* tetragonal AgNb (space group No. 129), +0.5% biaxial strain parallel to (001): DFT-r2SCAN N(E) within ~0.2 eV of E_F 0.722 states/eV per atom, mean Fermi velocity ⟨v_F⟩ 4.252 10⁵ m/s, energy difference ΔE with respect to the unstrained lattice 0.586 meV atom⁻¹, average in-plane stress (tensile positive) 1.105 GPa
* orthorhombic ordered NbAs0.5P0.5 (space group No. 44), uniaxially strained by -1% along [100]: DFT-PBE lowest optical-branch frequency at the BZ center (negative for an imaginary mode) 155.9 cm^-1
* monoclinic Ge3C (space group No. 12): PET-OMat-S (machine-learned potential) shear modulus (VRH average) 62.06 GPa, aggregate Young's modulus Y (VRH) 151.9 GPa, Poisson's ratio ν_H in the Hill approximation 0.224, v_L (polycrystal) 5.626 km/s, aggregate shear-wave velocity V_S 3.357 km/s, elastic Debye temperature θ_D 427.5 K
* CuPt-ordered GaP0.5As0.5, +1.5% biaxial strain parallel to (0001): GLLB-SC computed E_gap 1.20 eV [measured: unstrained GaP0.5As0.5 (alloy, F-43m): band gap = 2.05 eV]
* fresnoite-type TiSr2Si2O8: HSEsol computed direct band gap 5.938 eV
* perovskite KNiF3 (space group Pm-3m): DFT-PBEsol (remark: doubtful) lattice constant a 3.953 Å, ρ_calc 4.161 g/cm3, average nearest-neighbor distance 2.140 Å, distance from potassium to the closest atom in its first coordination shell 2.795 Å, longest K–neighbour distance in the first coordination sphere 2.795 Å [measured: a = 4.013 Å (perovskite, cubic or pseudocubic cell), density = 3.986 g/cm³ (cubic perovskite, 298 K, X-ray density)]
* La11Mn4In5Ga4 (space group Cmmm): DFT-PBE magnetization M 0.47 μB per atom
* monoclinic B4N3P (space group No. 8), +1.2% shear, axes [010] and [100]: DFT-r2SCAN effective mass of electrons 0.43 m_e
* Li2PbNP (space group P4/mmm): RPBE mean atomic volume 16.6 A^3/atom
* orthorhombic TaTi (space group No. 65), +3% biaxial strain parallel to (001): SevenNet-0 (machine-learned potential) mean atomic volume 17.9 A^3/atom
* monoclinic SnGeSi2O8 (space group No. 6): DFT (LDA) computed E_gap 2.11 eV
* monoclinic ordered Ge0.75Sn0.25 (space group No. 11): AM05 N(E) within ~0.2 eV of E_F 0.101 states/eV per atom
* tetragonal TiPbO3 (space group No. 99), uniaxially strained by +0.8% along [001]: PET-OMat-S (machine-learned potential) lowest optical-branch frequency at the BZ center (negative for an imaginary mode) 93.48 cm^-1
* monoclinic NbW2TiO8 (space group No. 10): DFT-PBEsol formation energy per atom -2.41 eV atom⁻¹
* wurtzite GaN (space group No. 186): GFN1-xTB (tight binding) bulk modulus B_0 98 GPa [measured: bulk modulus = 194 GPa (hexagonal, Voigt average of measured single-crystal stiffnesses)]
* Ba2SbTaO6 (space group P4/mmm): SevenNet-0 (machine-learned potential) second-order elastic constant C44 39.05 GPa
* Sn3HfSe8, two-dimensional (2D) nanosheet: DFT (LDA) WF 6.00 eV
* rhombohedral MgSnSeTe (space group No. 160): PET-OMAD-S (machine-learned potential) formation energy per atom -0.67 eV atom⁻¹
* rhombohedral ZnCdGe2O6 (space group No. 146), lattice parameters set to CdZnSn2O6 values: DFT-PBEsol computed direct band gap 0.988 eV
* monoclinic Y2GaBN4 (space group No. 6): DFT-PBEsol formation energy per atom -1.08 eV atom⁻¹
* zinc-blende GaSb (space group F-43m): DFT-PBE mean atomic volume 30.0 A^3/atom
* SnPtS2Te2 (space group P2/m), +0.75% biaxial strain in the (001) plane: DFT-PBEsol (remark: doubtful) lattice constant a 5.656 Å
* Cs2AgCrCl6 (space group P-3m1), -1% uniaxial strain along [11-20]: DFT-HSE06 magnetization M 0.30 μB per atom
* HfZrO4 (space group P-4m2): PW91 effective mass of electrons 0.89 m_e
* SrCdF4 (space group R-3m): DFT-PBE formation energy per atom -3.17 eV atom⁻¹
* orthorhombic NbAlO4 (space group No. 60): DFT-PBEsol bulk modulus B_0 242 GPa
* rhombohedral Lu2SbBi (space group No. 166), lattice parameters set to La2SbBi values: DFT-PBE N(E) within ~0.2 eV of E_F 0.136 states/eV per atom
* zero-dimensional perovskite Cs4PbBr6 (space group R-3c): HSE06@PBE computed direct band gap 4.802 eV [measured: optical gap = 3.6 eV (powder, 295 K, diffuse reflectance)]
* monoclinic ordered Mg0.75Zn0.25O (space group No. 12), +4.5% shear, axes [100] and [010]: rigid-ion Morse (force field) energy difference ΔE with respect to the unstrained lattice 5.876 meV atom⁻¹, τ 4.465 GPa
* hexagonal AlB2N3 (space group No. 187): rev-vdW-DF2 computed direct band gap 2.796 eV
* ε-Cu3Sn (space group Pmmn): PBE+rVV10L N(E) within ~0.2 eV of E_F 0.272 states/eV per atom
* tetragonal Nb2BiAgO7 (space group No. 119), P = 2.5 GPa: DFT-PBE computed direct band gap 1.265 eV